formula & symmetry & system & measured & functional & result \\
\hline
pre-perovskite lead(II) titanate(130) slab & I4/m, no. 87 & - & - & r2SCAN meta-GGA & surface energy 0.50 J/m² \\
Al3Ga28YO48 & P1, no. 1 & - & - & r2SCANh & calculated band gap 4.18 eV \\
CaZrGeO5 & P-1 & - & - & HSE06 hybrid DFT & energy of formation -2.84 eV per atom \\
Ga24In7AsO48 & Cm, no. 8 & - & - & B3LYP & density 5.61 g/cm³; energy above competing phases 106 meV/atom \\
AlTiCu2(110) slab & Fm-3m, no. 225 & - & - & r2SCAN meta-GGA & adsorption energy of H by r2SCAN -0.74 eV; adsorption energy of OH by r2SCAN -1.636 eV; adsorption energy of H less that of OH by r2SCAN 0.90 eV \\
InZr2Sc & I4/mmm, no. 139 & - & - & GGA-PBEsol & shear modulus 44 GPa; Young's modulus 114 GPa \\
α-calcium difluoride & - & - & smallest direct gap = 12.1 eV (far-UV reflectance) & HSE06 hybrid DFT & calculated least direct gap 9.80 eV \\
chalcopyrite lithium selenoindate & - & - & - & r2SCAN+rVV10 & net moment 0.00 μB per atom \\
Na3GdI2Br4 & P21/c & - & - & r2SCAN+U, at the ground state's structure & estimated depth of Ce³⁺'s 5d level below the conduction band 0.72 eV \\
Zn2TeO5 & C2/c & - & - & HSE06 hybrid DFT & calculated band gap 3.20 eV \\
Ag2CdSiTe3S & Cm & - & - & HSE06 hybrid DFT & calculated band gap 1.13 eV \\
Mo2ScO6 & P42/mnm, no. 136 & - & - & HSE06 hybrid DFT & density 5.41 g/cm³; energy above competing phases 72 meV/atom \\
MoAl7Gd8O24 & P-1, no. 2 & - & - & r2SCAN meta-GGA & bulk modulus 203 GPa \\
4H-zinc monosulfide & - & - & - & an optimally tuned hybrid (PBE-based) & tuned share of exact exchange at short range 32.5 %; spread of the Wannier function that it's tuned on 2.02 Å² \\
Rh3NdSb2 & C2/m, no. 12 & - & - & r2SCAN meta-GGA & volume 19.7 Å³ per atom \\
Ta11RuSi24 & C2 & (11-1) surface & - & r2SCAN meta-GGA & surface energy 2.02 J/m² \\